epsilon-AuSn2: theory against experiment

Formation energy. Calculations give -0.107 eV/atom with r²SCAN+rVV10, -0.134 eV/atom with PET-OMat-S (machine-learned potential), -0.134 eV/atom with MACE-MPA-0 (machine-learned potential), -0.173 eV/atom with PET-OMAD-S (machine-learned potential), -0.179 eV/atom with PBEsol, -0.088 eV/atom with r²SCAN and -0.14 eV/atom with PBE. Experiment gives -10.14 kcal/mol, or -0.1466 eV/atom (formation enthalpy, 298.15 K), -42.5 kJ/mol, or -0.147 eV per atom (formation enthalpy, by solution calorimetry) and -42.61 kJ/mol, or -0.1472 eV/atom (formation enthalpy, solution calorimetry).

Density. Calculations give 9.95 g/cm³ with r²SCAN+rVV10, 10.02 g/cm³ with PBEsol, 9.75 g/cm³ with r²SCAN and 9.426 g/cm³ with PBE. Measurements give 10.07 g/cm³ (ε, orthorhombic) and 10.168 g/cm³ (296.9 K, specific gravity of alloy at this composition).

Volume. Calculations give 25.46 Å³/atom with PBE, 23.88 Å³/atom with PET-OMAD-S (machine-learned potential), 25.46 Å³/atom with MACE-MPA-0 (machine-learned potential), 24 Å³/atom with PBEsol, 24.16 Å³/atom with r²SCAN+rVV10, 24.65 Å³/atom with r²SCAN, 25 Å³/atom with PET-MAD-S 1.6 (machine-learned potential) and 25.67 Å³/atom with SevenNet-l3i5 (machine-learned potential). In the lab it is 23.88 Å³/atom (diffraction).

Young's modulus. Calculations give 75 GPa with r²SCAN+rVV10 and 66 GPa with r²SCAN. Experiment gives 103 GPa (nanoindentation).

Band gap. Calculations give 0.00 eV with PBE, 0.00 eV with LDA, 0.00 eV with r²SCAN+rVV10, 0.00 eV with PBEsol, 0.00 eV with BEEF-vdW, 0.00 eV with SCAN and 0.00 eV with r²SCAN. Experiment gives 0 eV (a metal, no gap).